{"formula": "1T-tantalum ditelluride", "sg": "P3̄m1, no. 164", "xc": "vdW-DF3-opt2", "cell volume per atom [Å³ per atom]": 27.0, "experiment": "TaTe2 (C2/m): volume 26.32 Å³/atom (diffraction)"}
{"formula": "Pb₂Sr₃O₇", "sg": "I4/mmm, no. 139", "xc": "LAK", "remark": "doubtful: it includes the strain energy of another functional's geometry", "enthalpy of formation [eV atom⁻¹]": -2.09}
{"formula": "orthorhombic sodium tantalum oxide", "sg": "Pnma, no. 62", "xc": "DFT-PBEsol", "density [g/cm^3]": 7.100, "mean NN distance [angstrom]": 2.066, "a [angstrom]": 5.532, "unit-cell edge length b [angstrom]": 7.787, "unit-cell parameter c [angstrom]": 5.471, "min. NN distance for Ta [angstrom]": 1.982, "experiment": "density 7.127 g/cm³ (single crystal), a = 3.88 Å (perovskite, slightly distorted cubic, 298 K, pseudocubic cell, on the paper's own axes)"}
{"formula": "Pd₆MnTi", "sg": "P4/mmm, no. 123", "xc": "DFT-PBEsol", "total magnetic moment per atom [Bohr magnetons per atom]": 0.52}
{"formula": "La2Sc2HfZrPt4", "sg": "C222", "case": "+6.75% shear strain between [100] and [001]", "xc": "DFT-PBEsol", "average DOS within approximately ±0.2 eV of the Fermi level [states/eV per atom]": 0.878, "strain energy [meV/atom]": 15.79, "tangential stress [GPa]": 3.247}
{"formula": "TiMoSe₄", "sg": "C2/m, no. 12", "xc": "r2SCAN+rVV10", "density [g/cm^3]": 6.018, "mean NN distance [angstrom]": 2.541, "a [angstrom]": 13.82, "unit-cell edge length b [angstrom]": 3.428, "unit-cell parameter c [angstrom]": 5.929, "angle β between the conventional lattice vectors a and c [°]": 115.4}
{"formula": "K2NiF4-type calcium orthogermanate", "xc": "DFT (r2SCAN)", "enthalpy of formation [eV atom⁻¹]": -2.74}
{"formula": "Rh₃Mn₂Sb", "sg": "P3̄m1, no. 164", "xc": "AM05", "average DOS within approximately ±0.2 eV of the Fermi level [states/eV per atom]": 0.601, "spin polarisation near the Fermi level [%]": -6.20, "maximum atom-resolved spin moment [μB]": 3.695}
{"formula": "VHfS₃Se", "sg": "Pm, no. 6", "xc": "DFT (LDA)", "average DOS within approximately ±0.2 eV of the Fermi level [states/eV per atom]": 0.549, "spin polarisation near the Fermi level [%]": 78.88, "maximum atom-resolved spin moment [μB]": 0.967}
{"formula": "Mg2ZnAl", "sg": "P63/mmc", "xc": "SOGGA", "cell volume per atom [Å³ per atom]": 18.7}
{"formula": "Tl₃Ti₂", "sg": "Fdd2, no. 43", "xc": "SevenNet-l3i5 (machine-learned potential)", "cell volume per atom [Å³ per atom]": 22.0}
{"formula": "Pd₃V₂", "sg": "I4/mmm, no. 139", "case": "-3% [110] uniaxial strain", "xc": "MEAM (force field)", "cell volume per atom [Å³ per atom]": 14.4}
{"formula": "Ta7Fe", "sg": "Im-3m", "xc": "hybrid DFT (HSE06)", "lowest Γ-point phonon frequency excluding acoustic modes (imaginary reported as negative) [cm^-1]": 47.79}
{"formula": "barium hexafluorostannate", "sg": "Fm3̄m, no. 225", "case": "ε_biax = +0.8% in the (111) plane", "xc": "hybrid DFT (HSE06)", "theoretical energy band gap [eV]": 8.12}
{"formula": "hexagonal La2O2S", "sg": "P-3m1", "case": "-3% uniaxial strain along [1-100]", "xc": "CHGNet 0.3.0 (machine-learned potential)", "cell volume per atom [Å³ per atom]": 19.8, "experiment": "unstrained La2O2S (P-3m1): volume 19.70 Å³/atom (diffraction)"}
{"formula": "C₁₄H₁₀In₂Cl₄O₄", "sg": "P1̄, no. 2", "case": "in the C₁₄H₁₀Al₂Cl₄O₄ lattice", "xc": "HSE06+D3(BJ)", "theoretical E_g^dir [eV]": 4.340}
{"formula": "antifluorite potassium monoxide", "sg": "Fm3̄m, no. 225", "xc": "DFT (r2SCAN)", "incompressibility [GPa]": 32}
{"formula": "In₄CuIrBa₂", "sg": "Amm2, no. 38", "xc": "PET-MAD-S 1.6 (machine-learned potential)", "cell volume per atom [Å³ per atom]": 26.5}
{"formula": "MnRhNiAl", "sg": "Pmmm", "xc": "DFT (LDA)", "remark": "without LO-TO splitting", "highest optical phonon frequency at Γ [cm^-1]": 365}
{"formula": "CCl3F3Sn", "sg": "C2/m", "xc": "HSE06+D3(BJ)", "theoretical E_g^dir [eV]": 5.252, "direction-averaged hole mass m_h (harmonic mean) [m₀]": 3.265}
{"formula": "ordered In₀.₅Ga₀.₂₅Al₀.₂₅Sb", "sg": "Amm2, no. 38", "xc": "SCAN", "remark": "doubtful: it includes the strain energy of another functional's geometry", "enthalpy of formation [eV atom⁻¹]": -0.17}
{"formula": "FeTlCl₆", "sg": "R3̄, no. 148", "case": "parallel spin configuration", "xc": "hybrid DFT (HSE06)", "maximum atom-resolved spin moment [μB]": 4.073}
{"formula": "MgTiFe4", "sg": "F-43m", "xc": "r2SCAN+rVV10", "remark": "doubtful", "Debye temperature from elastic constants [K]": 456.8}
{"formula": "AlFeCu₂O₄", "sg": "P3̄m1, no. 164", "xc": "DFT (r2SCAN)", "remark": "doubtful: the run may have ended in a false, metastable or unconverged electronic or spin state", "maximum atom-resolved spin moment [μB]": 1.022}